crystal & symmetry & case & method & remark & result & measured \\
\hline
In$_6$AlP$_3$As$_4$ & Cm, #8 & - & DFT-HSE06 & - & density of electronic states g(E) within roughly 0.4 eV on either side of the Fermi level 0.354 states/eV per atom & - \\
Sc$_2$ZrAlC & P4/mmm, #123 & - & MS1 & - & density of electronic states g(E) within roughly 0.4 eV on either side of the Fermi level 0.383 states/eV per atom & - \\
Hf$_3$Co$_4$Ge$_2$Si$_2$ & C2/m, #12 & hafnium-site yttrium (YHf) (6-fold site), 1 in 9 & BEEF-vdW & - & density of electronic states g(E) within roughly 0.4 eV on either side of the Fermi level 0.658 states/eV per atom & - \\
La$_5$YIn$_6$ & Immm, #71 & - & DFT-HSE06 & - & density of electronic states g(E) within roughly 0.4 eV on either side of the Fermi level 0.454 states/eV per atom & - \\
VRuIr$_6$ & P4/mmm, #123 & neutral iridium-on-ruthenium antisite defect (Ir$_\text{Ru}$), 32-atom cell & r2SCAN-L & - & density of electronic states g(E) within roughly 0.4 eV on either side of the Fermi level 0.926 states/eV per atom & - \\
Ti$_2$FePtN & Cmmm, #65 & - & DFT-PBEsol & doubtful: it relaxed to a cell whose proportions differ from the given one's by over 8% & density of electronic states g(E) within roughly 0.4 eV on either side of the Fermi level 0.815 states/eV per atom; near-E$_F$ spin polarization -2.69 %; max. atomic spin moment m$_s$ 1.119 μB & - \\
CsCl-type RhAl & - & rhodium-site lithium (LiRh), 1 in 32 & r2SCAN+rVV10+SOC & - & density of electronic states g(E) within roughly 0.4 eV on either side of the Fermi level 0.279 states/eV per atom & - \\
B1 NpS & - & - & PBEsol+D3(BJ)-ATM & - & density of electronic states g(E) within roughly 0.4 eV on either side of the Fermi level 2.820 states/eV per atom; near-E$_F$ spin polarization 78.53 %; max. atomic spin moment m$_s$ 3.255 μB & ordered moment = 0.9 μB (for Np) \\
Tl2VF6 & Fm-3m & neutral Tl-on-V antisite, 36-atom cell & DFT-PBEsol & - & density of electronic states g(E) within roughly 0.4 eV on either side of the Fermi level 0.357 states/eV per atom; near-E$_F$ spin polarization 87.48 %; total magnetic moment per cell 2 μB; max. atomic spin moment m$_s$ 0.559 μB & - \\
RhCo4Al5 & P4/mmm & - & DFT-r2SCAN & - & density of electronic states g(E) within roughly 0.4 eV on either side of the Fermi level 0.435 states/eV per atom & - \\
Sr$_2$Pt$_4$Zn$_3$Al & P$\bar{4}$m2, #115 & neutral zinc vacancy defect (VZn) (4-fold site), 40-atom cell & r2SCAN+SOC & - & density of electronic states g(E) within roughly 0.4 eV on either side of the Fermi level 0.318 states/eV per atom & - \\
VNbCSn & P$\bar{6}$m2, #187 & - & TM & - & density of electronic states g(E) within roughly 0.4 eV on either side of the Fermi level 0.647 states/eV per atom & - \\